Nb-Ta-Mo compound Nb3Ta2Mo2 in #166 / PET-OMat-S (machine-learned potential) / formation energy per atom -0.09 eV atom⁻¹
SiGe in P21, 2 + 2 superlattice / HSE06 / cell volume per atom 19.3 Å³ per atom
Mg-Hf-Zr-Pd compound MgHfZrPd in #99 / HSE06 / calculated E_gap 0.00 eV
Cs3RbSn4Bi2Sb2 in #6, 2/2 SL / MACE-MPA-0 (machine-learned potential) / compression modulus 17 GPa
Rh-Ir compound Rh3Ir in #139 / r2SCAN / formation energy per atom -0.02 eV atom⁻¹
gold gallium selenide (Au3GaSe4) in #121 / PBEsol / near-Fermi-level density of states (DOS, window half-width ≈ 0.4 eV) 0.488 states/eV per atom
Ti-Ga-Ru-Ir compound TiGaRuIr in #156, 3/3 SL / HSE06 / near-Fermi-level density of states (DOS, window half-width ≈ 0.4 eV) 0.294 states/eV per atom
tin oxide (SnO) in #31 / GLLB-SC / calculated E_gap 2.55 eV; vs lab value: SnO (P4/nmm): band gap 0.7 eV (indirect, approximate)
NbMoCN in #187, 4/4 SL / PBEsol / near-Fermi-level density of states (DOS, window half-width ≈ 0.4 eV) 0.510 states/eV per atom
titanium niobium carbide (Ti2Nb2C3) in #12 / PET-OMAD-S (machine-learned potential) / formation energy per atom -0.80 eV atom⁻¹
chalcopyrite CuGaSe2 in I-42d / PET-OMAD-S (machine-learned potential) / cell volume per atom 21.5 Å³ per atom; vs lab value: volume 21.76 Å³/atom (293 K, diffraction)
Ba-Mg-Co-Ga compound BaMgCoGa2 in #123 / MACE-MPA-0 (machine-learned potential) / cell volume per atom 22.5 Å³ per atom
ordered Ta0.5Nb0.5N in #57, 2/2 SL / PBEsol+DMFT / calculated E_gap 0.00 eV
YPtSiGe in C2/m, 2 + 2 superlattice / PET-OMAD-S (machine-learned potential) / formation energy per atom -0.95 eV atom⁻¹
Sc2HfZrN4 in P4/mmm, 1 + 1 superlattice / r2SCAN / near-Fermi-level density of states (DOS, window half-width ≈ 0.4 eV) 0.213 states/eV per atom
CePtSi in I41md / HSE06 / cell volume per atom 20.2 Å³ per atom
yttrium scandium nitride (YScN2) in #123, 3/3 SL / PBEsol / formation energy per atom -1.93 eV atom⁻¹
Ir-Cd-Sn compound IrCd2Sn2 in #41, 1/1 SL / r2SCAN / near-Fermi-level density of states (DOS, window half-width ≈ 0.4 eV) 0.484 states/eV per atom
cesium lanthanum sulfide (CsLaS2) in #166 / r2SCAN / calculated E_gap 2.84 eV
Mg2TiGeO6 in #12, 1/1 SL / r2SCAN / formation energy per atom -2.71 eV atom⁻¹
ReWTe4 in P-3m1, 2 + 2 superlattice / TASK / total magnetic moment per atom 0.16 Bohr magnetons per atom
lithium tantalum niobium oxide (Li2TaNbO4) in #164, 2/2 SL / PBEsol / directionally averaged hole effective mass (harmonic mean) 0.775 mₑ / Hill-averaged shear modulus GH 112.5 GPa / polycrystalline Young's modulus (Hill) 276.3 GPa / VRH Poisson's ratio 0.228 / isotropic aggregate VP 6.417 km/s / aggregate shear-wave velocity VS 3.809 km/s
chromium boride (Cr2B) in #140 / r2SCAN / near-Fermi-level density of states (DOS, window half-width ≈ 0.4 eV) 0.747 states/eV per atom
Nb2Ir3Ru3 in P-3m1, 2 + 2 superlattice / PBEsol / Debye temperature (elastic) 442.7 K
Mo-Ir compound MoIr3 in #194 / MS2 / calculated E_gap 0.00 eV
Al2SeSBr2 in #6 / mTASK (remark: doubtful) / directionally averaged hole effective mass (harmonic mean) 1.292 mₑ
Al in #63 / r2SCAN / cell volume per atom 17.2 Å³ per atom; vs lab value: Al (Fm-3m): volume 16.60 Å³/atom (diffraction)
A15 V3Sn / r2SCAN / calculated E_gap 0.00 eV; vs lab value: band gap 0 eV (a metal, no gap)
Pt-Ni compound Pt2Ni in #139 / PBEsol / formation energy per atom -0.07 eV atom⁻¹
Ba2Ca4SeTe5 in C2/m / PET-OMAD-S+D3(BJ) (machine-learned potential) / Debye temperature (elastic) 227.5 K
Hf-Pt-Co compound HfPtCo4 in #216 / SevenNet-0 (machine-learned potential) / cell volume per atom 13.1 Å³ per atom
tantalum selenide (TaSe2), 2D sheet, bilayer, one layer rotated by 180°, Se directly above Se / r2SCAN+D3(BJ) / near-Fermi-level density of states (DOS, window half-width ≈ 0.2 eV) 0.546 states/eV per atom / binding energy per unit area between the two layers 0.315 J/m2